First-principles data

tetragonal Cs2AuBr (space group P4/mmm), on the lattice of Cs2AuCl; HSE06; computed E_g (direct): 3.214 eV
orthorhombic ordered InP0.4Sb0.6 (space group Imm2); HISS+SOC; computed E_g (direct): 0.465 eV
trigonal Cs3KMoWO8 (space group P3m1); HSE06; computed E_g (direct): 6.410 eV
BSH (space group P21/m); evGW@r2SCAN; computed E_g (direct): 6.217 eV
trigonal InAl3P3As (space group P3m1), on the lattice of InGa3P3As; SCAN+rVV10; computed E_g (direct): 2.088 eV
PbGe4O9 (space group C2); DD-PBE0; computed E_g (direct): 6.324 eV
cubic KTaO3; ωB97X; computed E_g (direct): 9.104 eV; vs experimental value: smallest direct gap = 4.15 eV (295 K, spectroscopic ellipsometry)
beta-CuAlO2; HSE06; computed E_g (direct): 1.944 eV